First-principles data

Cr1 Ti8 (I4/mmm, tetragonal)
functional: MACE-MPA-0 (machine-learned potential)
volume: 16.4 Å³/atom

Ag5 Pd5 Sn2 (Pmmm, orthorhombic), Pmmm-ordered, unlike-pair fraction 67%
functional: DFT-PBEsol
volume: 16.3 Å³/atom

O1 Zn1 (P3m1, trigonal)
functional: DFT-PBEsol
volume: 11.9 Å³/atom
experiment: O1 Zn1 (P63mc): volume = 11.90 Å³/atom (293 K, diffraction)

ordered Ga<sub>0.625</sub>Al<sub>0.375</sub>As (R3m, rhombohedral)
functional: DFT (r2SCAN)
volume: 22.8 Å³/atom

Al2 Ga3 P4 Sb1 (R3m, rhombohedral), (11-20) in-plane biaxial strain of -2.25%
functional: DFT-PBEsol
volume: 21.1 Å³/atom

Mg3Hg2SeTe4 (R3m)
functional: DFT (r2SCAN)
volume: 32.9 Å³/atom

Nb2WIrO8 (Imm2)
functional: PET-OMat-S (machine-learned potential)
volume: 12.0 Å³/atom

ZrAu3 (Pmmn)
functional: MACE-MPA-0 (machine-learned potential)
volume: 18.6 Å³/atom

In2Ga4AlP7 (R3m), at 3 GPa
functional: PET-OMAD-S (machine-learned potential)
volume: 20.8 Å³/atom

Ga2O3 (P63/mmc)
functional: LDA+U
volume: 10.0 Å³/atom
experiment: Ga2O3 (C2/m): volume = 10.44 Å³/atom (273 K, diffraction)

Co5 Ga6 V1 (Immm, orthorhombic), (010) in-plane biaxial strain of +2%
functional: SevenNet-l3i5 (machine-learned potential)
volume: 12.4 Å³/atom

Zr4PbC2Se (P-6m2)
functional: MACE-MPA-0 (machine-learned potential)
volume: 17.6 Å³/atom

Bi2 In2 S3 Te3 (Pm, monoclinic)
functional: r²SCAN+rVV10
volume: 28.9 Å³/atom

Cr2MoVN4 (P-6m2), -2.25% biaxial strain in the (0001) plane
functional: MACE-MPA-0 (machine-learned potential)
volume: 8.7 Å³/atom

Ba1 Ca1 Se4 Ti1 (P2<sub>1</sub>/m, monoclinic)
functional: DFT (r2SCAN)
volume: 29.6 Å³/atom

ordered In<sub>0.875</sub>Al<sub>0.125</sub>Sb (Amm2, orthorhombic), -1% strain applied along the [010] axis
functional: hybrid DFT (HSE06)
volume: 34.1 Å³/atom